zircon-type hafnium orthosilicate; DFT (r2SCAN); lattice constant a 6.582 Å; lattice constant c 5.972 Å; density 6.947 g/cm³; mean distance to the nearest neighbour 1.705 Å; vs expt.: a = 6.573, c = 5.964 Å (hafnon), density 7 g/cm³ (hafnon, zircon type)
Cs3K2AgSb2 (space group No. 166); DFT (r2SCAN); lattice constant a 6.268 Å; lattice constant c 29.52 Å; density 4.109 g/cm³; mean distance to the nearest neighbour 3.337 Å
Fr2BaSrF6 (space group No. 225), under biaxial strain of -2% in the (111) plane; hybrid DFT (HSE06) (remark: doubtful: the cell may not be fully relaxed); lattice constant a 9.847 Å; density 5.467 g/cm³; mean distance to the nearest neighbour 2.611 Å; shortest distance from Fr to its first shell of neighbours 3.431 Å; longest distance from Fr to its first shell of neighbours 3.566 Å; strain normal to the (111) plane 2.353 %
La2Ir2Ni (space group No. 12); DFT (r2SCAN); lattice constant a 9.651 Å; lattice constant b 5.675 Å; lattice constant c 4.278 Å; density 11.40 g/cm³; mean distance to the nearest neighbour 2.714 Å; mean distance from Ni to its 4 nearest neighbours 2.541 Å
MgCd3S4 (space group P-4m2); DFT (r2SCAN); lattice constant a 4.123 Å; lattice constant c 11.62 Å; density 4.120 g/cm³; mean distance to the nearest neighbour 2.511 Å
Ga3Al2P2Sb3 (space group R3m), -0.5% biaxial strain in the (0001) plane; hybrid DFT (HSE06); lattice constant a 4.128 Å; lattice constant c 51.15 Å; density 4.556 g/cm³; mean distance to the nearest neighbour 2.479 Å; shortest distance from P to its first shell of neighbours 2.376 Å; longest distance from P to its first shell of neighbours 2.477 Å
Hg2SnGeP4 (space group I-4); DFT (r2SCAN); lattice constant a 5.819 Å; lattice constant c 11.29 Å; density 6.224 g/cm³; mean distance to the nearest neighbour 2.421 Å
Sc6TaNbO2 (space group No. 225); DFT (r2SCAN); lattice constant a 8.845 Å; density 5.524 g/cm³; mean distance to the nearest neighbour 2.395 Å
VPd (space group P4/nmm); DFT (r2SCAN); lattice constant a 3.053 Å; lattice constant c 6.070 Å; density 9.240 g/cm³; mean distance to the nearest neighbour 2.566 Å; mean distance from V to its 14 nearest neighbours 2.787 Å
LaOsSi3 (space group No. 107), under biaxial strain of -1% in the (001) plane; DFT (r2SCAN); lattice constant a 4.240 Å; lattice constant c 10.08 Å; density 7.575 g/cm³; mean distance to the nearest neighbour 2.516 Å; shortest distance from Os to its first shell of neighbours 2.365 Å; longest distance from Os to its first shell of neighbours 2.375 Å
PbSi3CGe3 (space group No. 38), under biaxial strain of +2.25% in the (010) plane; DFT (r2SCAN); lattice constant a 3.762 Å; lattice constant b 8.157 Å; lattice constant c 10.32 Å; density 5.468 g/cm³; mean distance to the nearest neighbour 2.256 Å; shortest distance from Si to its first shell of neighbours 1.947 Å
calcium magnesium silicide (space group No. 62); DFT (r2SCAN); lattice constant a 7.473 Å; lattice constant b 4.428 Å; lattice constant c 8.262 Å; density 2.246 g/cm³; mean distance to the nearest neighbour 2.849 Å; vs expt.: a = 7.475, b = 4.427, c = 8.315 Å (296 K, diffraction, on the paper's own axes)
NaLiCdO2 (space group No. 156), under biaxial strain of -1.5% in the (11-20) plane; DFT (r2SCAN); lattice constant a 3.355 Å; lattice constant c 6.141 Å; density 4.775 g/cm³; mean distance to the nearest neighbour 2.123 Å; shortest distance from O to its first shell of neighbours 1.938 Å; longest distance from O to its first shell of neighbours 2.389 Å
Mg6SeTe5 (space group R3); hybrid DFT (HSE06); lattice constant a 7.823 Å; lattice constant c 22.01 Å; density 3.684 g/cm³; mean distance to the nearest neighbour 2.709 Å; shortest distance from Te to its first shell of neighbours 2.773 Å; longest distance from Te to its first shell of neighbours 2.812 Å
ZrAs2O6F2 (space group No. 164); HSE06+D3; lattice constant a 5.683 Å; density 3.655 g/cm³; mean distance to the nearest neighbour 1.700 Å; shortest distance from F to its first shell of neighbours 1.705 Å; longest distance from F to its first shell of neighbours 1.705 Å
MgPdGa (space group No. 107); DFT (r2SCAN); lattice constant a 3.267 Å; lattice constant c 8.935 Å; density 6.981 g/cm³; mean distance to the nearest neighbour 2.684 Å